Simulation summary

## Pt$_7$RhTa$_4$ (C2)
RPA on RPBE's orbitals, for r²SCAN's lowest face results
E$_{surf}$ (RPA): 2.29 J m-2

## (2 1 2)-oriented RhNi$_2$Fe surface (P4/mmm)
DFT (r2SCAN) results
specific surface energy: 2.4 J m-2

## Rb5Gd2Sc3O10 (P2/c)
r²SCAN+rVV10 results
remark: the magnetic order is undecided
net magnetization: 0.0 Bohr magnetons per atom

## GaLiSe$_2$ (Pna2$_1$)
hybrid DFT (HSE06) results
calculated smallest direct band-gap energy E$_g$,dir: 3.20 eV
calculated band gap with SOC: 3.09 eV
observed: band gap = 3.13 eV (295 K, optical transmittance), band gap = 3.57 eV

## Mg$_2$P$_2$Se$_6$ (C2/m)
hybrid DFT (HSE06) results
average volume per atom: 27 Å^3/atom
observed: Mg2P2Se6 (R-3): volume = 23.91 Å³/atom (diffraction)

## rhombohedral SnCdO$_3$
an optimally tuned hybrid (PBE-based, with a spin-orbit correction) results
offset of the lowest direct gap above the band gap, calculated with the optimally tuned hybrid: 0.07 eV

## VCrS$_3$ (P2$_1$/m), neutral vanadium vacancy defect (Va$_{V}$)
DFT (r2SCAN) results
change in net spin moment caused by a single vacancy: 5 Bohr magnetons

## TbYB4 (P6/mmm), (11-23) surface
r²SCAN+rVV10 results
specific surface energy: 2.2 J m-2